{"formula": "Hf3Zn2Sn", "sg": "P4/mmm", "xc": "PET-OMat-S (machine-learned potential)", "mean atomic volume [Å³ per atom]": 19.4}
{"formula": "LiSrAs", "sg": "#187", "case": "constrained to the LiSrP lattice", "xc": "TASK", "computed Eg^dir [eV]": 2.267}
{"formula": "Mo3Rh2Cu3", "sg": "#115", "xc": "PET-OMat-S (machine-learned potential)", "mean atomic volume [Å³ per atom]": 14.0}
{"formula": "PbHgS2", "sg": "#26", "case": "constrained to the CdHgS2 lattice", "xc": "r²SCAN", "average nearest-neighbor distance [Å]": 2.568, "average of the 4 shortest interatomic distances from the Pb site [Å]": 2.890}
{"formula": "Au2AgGa", "sg": "#166", "xc": "HSE", "formation enthalpy [eV atom⁻¹]": -0.07}
{"formula": "HgNi", "sg": "#221", "case": "(001) in-plane biaxial strain of -2.25%", "xc": "PET-MAD-S 1.6 (machine-learned potential)", "remark": "without LO-TO splitting", "ω_max(Γ) [1/cm]": 185}
{"formula": "BaSr3Mg2As4", "sg": "Cm", "case": "+1.5% uniaxial strain along [001], other dimensions held", "xc": "GGA-PBEsol", "remark": "doubtful", "static relative permittivity": 16.5}
{"formula": "Hf2Nb2CN2", "sg": "#44", "xc": "HISS", "computed VBM–CBM gap [eV]": 0.00}
{"formula": "MgZnTe2", "sg": "I-42d", "xc": "r²SCAN", "mean atomic volume [Å³ per atom]": 31.1}
{"formula": "AgLi4NBr2", "sg": "R-3m", "xc": "HSE", "lowest zone-center optical phonon frequency (negative if imaginary) [1/cm]": 49.79}
{"formula": "LiAgGa2S4", "sg": "#82", "case": "constrained to the LiAgGa2Se4 lattice", "xc": "SG4", "computed Eg^dir [eV]": 1.511}
{"formula": "aluminum antimonide (AlSb)", "case": "at 3 GPa", "xc": "r²SCAN", "remark": "without LO-TO splitting", "ω_max(Γ) [1/cm]": 333, "observed": "AlSb (F-43m) at ambient pressure: highest zone-centre phonon = 319 cm⁻¹ (infrared reststrahlen reflectivity)"}
{"formula": "Ta3MoAu2", "sg": "#38", "xc": "PET-OMat-S (machine-learned potential)", "remark": "doubtful: the cell and its end members may not have kept one structure", "E_mix (ref. Ta2Au and Mo2Au, both Fmmm) [meV per atom]": -34.44}
{"formula": "Na2ThAs2", "sg": "#164", "xc": "M06-SX", "computed VBM–CBM gap [eV]": 1.86}
{"formula": "BaCuSb", "sg": "#187", "xc": "r²SCAN", "GH [GPa]": 31.48, "E_VRH [GPa]": 77.75, "elastic tensor component C11 [GPa]": 103.8, "elastic tensor component C12 [GPa]": 32.99, "elastic tensor component C13 [GPa]": 22.34, "elastic tensor component C33 [GPa]": 81.87}
{"formula": "ordered CsSbSe0.5Te1.5", "sg": "#1", "xc": "GGA-PBEsol", "remark": "doubtful: two programs disagree under PBEsol", "harmonic mean of the directional hole effective masses [m_0]": 2.690}
{"formula": "VW", "sg": "Fd-3m", "case": "+1.5% biaxial strain in the (111) plane, other dimensions held", "xc": "PET-OMat-S (machine-learned potential)", "strain energy [meV per atom]": 9.920, "average in-plane stress (tensile positive) [GPa]": 6.933}
{"formula": "LaCu", "sg": "#166", "xc": "GGA-PBEsol", "remark": "doubtful", "mean Fermi speed [10⁵ m/s]": 3.054, "orientationally averaged unscreened plasma frequency [eV]": 3.716, "in-plane Drude plasma frequency [eV]": 3.942}
{"formula": "NbGaCl6", "sg": "R-3", "xc": "r²SCAN", "formation enthalpy [eV atom⁻¹]": -1.32}
{"formula": "RhCuAl4", "sg": "#124", "xc": "r²SCAN", "lowest zone-center optical phonon frequency (negative if imaginary) [1/cm]": 90.86}
{"formula": "NaAuI2", "sg": "#194", "xc": "PET-OMAD-S (machine-learned potential)", "elastic tensor component C11 [GPa]": 6.37, "elastic tensor component C12 [GPa]": 6.22, "elastic tensor component C13 [GPa]": 11.06, "elastic tensor component C33 [GPa]": 41.43, "elastic tensor component C44 [GPa]": -0.08}
{"formula": "zinc cyanamide (ZnCN2)", "sg": "#122", "case": "at 6 GPa", "xc": "HSE", "cell length a [Å]": 8.391, "unit cell dimension c [Å]": 5.521, "density [g/cc]": 3.602, "average nearest-neighbor distance [Å]": 1.397, "shortest Zn–X distance (X in the first shell) [Å]": 1.946, "maximum first-shell Zn–neighbour separation r_max [Å]": 2.004, "observed": "ZnCN2 (I-42d) at ambient pressure: a = 8.805, c = 5.433 Å (293 K, diffraction)"}
{"formula": "Fe4CoNiB4", "sg": "#12", "xc": "r2SCAN+rVV10", "formation enthalpy [eV atom⁻¹]": -0.19}
{"formula": "ordered HfZrGe0.5Si0.5", "sg": "#5", "xc": "BLYP", "remark": "doubtful: it includes the strain energy of another functional's geometry", "E_mix (ref. Hf4GeSi and Zr4GeSi, both I422) [meV per atom]": 0.426}